DFT results

Formula	Symmetry	Case	Functional	Remark	Result	measured
ordered Sn$_{0.5}$Si$_{0.5}$O$_2$	I$\bar{4}$	under biaxial strain of +0.5% in the (110) plane	PBEsol	-	strain energy E$_s$ -0.010 meV/atom; half-trace of the in-plane stress tensor (compression negative) 0.192 GPa	-
ordered RuGe$_{0.5}$Si$_{0.5}$	P4/mmm	-	r²SCAN	-	V/N 13.0 Å^3/atom	-
CdZnGeO$_4$	Imma	-	SevenNet-0 (machine-learned potential)	-	bulk modulus K 132 GPa	-
CdTiH$_3$F$_3$	Pmmm	-2.4% uniaxial deformation along [010]	PBEsol	-	V/N 14.7 Å^3/atom	-
Li$_4$TiO$_4$ (lithium orthotitanate)	Cmcm	+1% uniaxial deformation along [001]	PBE	doubtful: the k-points may have missed a band edge, or a crossing of bands	electron band mass 5.44 mₑ	-
ordered Sn$_{0.2}$Ge$_{0.8}$	R3m	under biaxial strain of +1.2% in the (010) plane	PBE	-	strain energy E$_s$ 2.362 meV/atom; half-trace of the in-plane stress tensor (compression negative) 1.269 GPa	-
2H-WSSe	P6$_3$mc	+1.8% [0001]/[11$\bar{2}$0] shear strain	GFN1-xTB (tight binding)	-	calculated band gap 1.52 eV	WSSe (P3m1): optical gap = 1.9 eV (film, 1 layer, 0 K, photoluminescence)
Lu (lutetium)	P6$_3$/mmc	-	vdW-DF2	-	V/N 30.0 Å^3/atom	volume = 29.50 Å³/atom (diffraction)
C15 KBi$_2$	-	-	LAK	-	V/N 38.9 Å^3/atom	-
LaFeAl$_2$O$_6$	R32	at the lattice parameters of LaLuAl$_2$O$_6$	r²SCAN	-	hole effective mass (harmonic mean over directions) 0.896 mₑ; largest atomic spin magnetic moment 4.060 μ_B	-
WS$_2$ (tungsten disulfide)	P6$_3$/mmc	+3% biaxial strain in (0001), no Poisson relaxation	LDA (VWN)	-	calculated smallest direct gap 1.456 eV	unstrained WS2 (P63/mmc): smallest direct gap = 2.0 eV (300 K, A exciton transition energy, exciton binding not added)
rock-salt GeC	Fm-3m	-	r²SCAN	-	D(E) averaged from about 0.2 eV below to about 0.2 eV above E$_F$ 0.394 states/eV per atom; average band velocity magnitude at E$_F$ 7.134 10⁵ m/s; total-energy difference E − E_R3m 925.9 meV/atom	-
HfZr2TiO8	C2/m	-	PBEsol	-	calculated smallest direct gap 2.513 eV	-
2H-gallium(II) sulfide	-	under biaxial strain of -0.8% in the (0001) plane	HSE06@PBE	-	calculated smallest direct gap 2.743 eV	unstrained GaS (P63/mmc): smallest direct gap = 2.79 eV (powder, diffuse reflectance)
Cs2MoCl3Br3	R3m	-	PBEsol	-	D(E) averaged from about 0.2 eV below to about 0.2 eV above E$_F$ 0.740 states/eV per atom; degree of spin polarisation around E$_F$ 100 %; largest atomic spin magnetic moment 1.594 μ_B	-
Sr$_2$Sc$_2$CoO$_6$	Cmce	-	r²SCAN	-	largest atomic spin magnetic moment 2.410 μ_B	-
Ti$_2$O$_3$ (titanium(III) oxide)	R$\bar{3}$m	-	PBE	without LO-TO splitting	maximum zone-center phonon frequency (no LO-TO splitting) 871 cm^-1	Ti2O3 (R-3c): highest zone-centre phonon = 564 cm⁻¹ (298 K, Eg mode, Raman)
ZrNBr (zirconium nitride bromide)	-	two-dimensional crystal, biaxial in-plane strain ε = +1%	LDA	-	electron affinity 5.06 eV	-
SnCrTe$_3$	-	two-dimensional crystal	HSE06	-	ionization energy 5.13 eV	-
ordered Al$_{0.625}$In$_{0.125}$Ga$_{0.25}$Sb$_{0.25}$As$_{0.75}$	Pm	+2% uniaxial deformation along [010]	HSEsol	-	calculated band gap 1.38 eV	-
Ni$_6$MoSi$_6$	P6/mmm	under biaxial strain of -1.2% in the (0001) plane	PBE	-	calculated band gap 0.00 eV	-
ZnS (zinc sulfide)	P6$_3$/mmc	-	HSE06@PBE	-	calculated smallest direct gap 2.618 eV	ZnS (sphalerite, F-43m): band gap = 3.6 eV
CrTaS$_4$	Cmmm	-	SevenNet-l3i5 (machine-learned potential)	without LO-TO splitting	maximum zone-center phonon frequency (no LO-TO splitting) 398 cm^-1	-
CoAgAl$_2$	P4/mmm	AFM, alternating (110) planes	LDA	-	net magnetic moment μ 0.00 μB per atom	-